Simulation summary

crystal & symmetry & case & functional & result & experiment \\
\hline
Fe3CoSi4 & P31 & (01-11) surface & r²SCAN & surface energy 2.22 J/m² & - \\
Be5ZnAs2Se3 & I-4m2 & - & r2SCAN+rVV10 & volume 16.7 Å³ per atom & - \\
Ni₃H₂Se & P4/nmm & - & PBEsol & formation energy -0.19 eV per atom & - \\
Hg₅CuCsAs₄Se₁₂ & I4̄ & - & r2SCAN+rVV10 & volume 28.0 Å³ per atom & - \\
Mo₇Sm₇O₃₀ & R3̄ & - & r2SCAN+U & density 6.70 g/cm³; energy above competing phases 30 meV/atom & - \\
ZrSc₃C₃O & R3̄m & - & r²SCAN & density 4.31 g/cm³; energy above competing phases 191 meV/atom; cohesive energy 6.71 eV/atom; states at Fermi level 0.33 per eV per atom & - \\
BeCu & R3̄m & - & PBEsol & net magnetic moment 0.00 μB per atom & - \\
NF₃ & R3m & (112̄0) face & r2SCAN+rVV10 & ionization potential 8.64 eV & - \\
KGa3Al2SnP6 & R3m & - & HSE06 & net magnetic moment 0.00 μB per atom & - \\
MgAl2Te4 & P-42m & wavelength: 430, thickness: 400, diameter: 20, bias: 0.8, gap: HSE06, bands: semilocal & a photodiode's simulation (drift-diffusion, with HSE06's gap and AMSET on r2SCAN's bands) & photodiode bandwidth 27.33 GHz; quantum efficiency at 430 nm 88 %; bandwidth-efficiency product 23.99 GHz; saturation current density 5296.6 A/cm² & - \\
Ga & P63/mmc & - & r²SCAN & volume 17.9 Å³ per atom & Ga (Cmcm): volume = 18.63 Å³/atom (220 K, diffraction) \\
AlLaN₂ & C2/c & - & HSE06 & computed least direct gap 2.72 eV; computed band gap with spin-orbit coupling 2.52 eV; density 5.54 g/cm³; energy above competing phases 44 meV/atom & - \\
NbIrRbO₆ & P2 & - & r²SCAN & formation energy -1.82 eV per atom & - \\
IrOsTa₂Si₂ & Pmc2₁ & - & r²SCAN & net magnetic moment 0.00 μB per atom & - \\
ScYCa₄N₄ & P3m1 & - & r²SCAN & resistivity at 300 K of a square wire 8 nm wide in r2SCAN, with any correction for spin-orbit coupling 24.4 μΩ cm; Drude lifetime of the electrons at 300 K in r2SCAN, with any correction for spin-orbit coupling 95.0 fs; phonon-limited resistivity at 77 K by Ziman's formula in r2SCAN, with any correction for spin-orbit coupling 0.69 μΩ cm; plasma energy in r2SCAN, with any correction for spin-orbit coupling 2.44 eV; rise of the phonon-limited resistivity with temperature at 300 K in r2SCAN, with any correction for spin-orbit coupling 0.424 % per K; ratio of the highest to the lowest resistivity by direction in r2SCAN, with any correction for spin-orbit coupling 208.79 & - \\
Pb₂In₈Mg & I4/mmm & - & PBEsol & bulk modulus 45 GPa & - \\
FeErC & P4₂/mmc & - & r²SCAN & volume 15.4 Å³ per atom & - \\
SiPOF5 & Cm & - & HSE06+D3 & volume 16.3 Å³ per atom & - \\
BiLiS₂ & Pnma & - & HSE06 & computed least direct gap 2.40 eV & - \\
Ag₃SiTe₃ & R3̄ & - & r2SCAN+rVV10 & volume 27.8 Å³ per atom & - \\
η-AuSn4 & Ccce & - & r²SCAN & root-mean-square Fermi velocity 8.18 10⁵ m/s; plasma frequency along a 5.66 eV; plasma frequency along b 5.37 eV; plasma frequency along c 5.39 eV & - \\
Bi₃PbIn₃Ni₇Zr₆Th & R3 & - & r²SCAN & bulk modulus 117 GPa & - \\
SnLi₂Se₂Cl₂ & R3̄m & - & r²SCAN & formation energy -1.33 eV per atom & - \\
Ba₃BN₃ & P2₁2₁2₁ & temperature: 900, bands: hse06, carriers: electrons, doping: 19 & r2SCAN's bands fitted to HSE06's (with spin-orbit coupling) & band gap of the bands used, in HSE06 with spin-orbit coupling 1.77 eV & - \\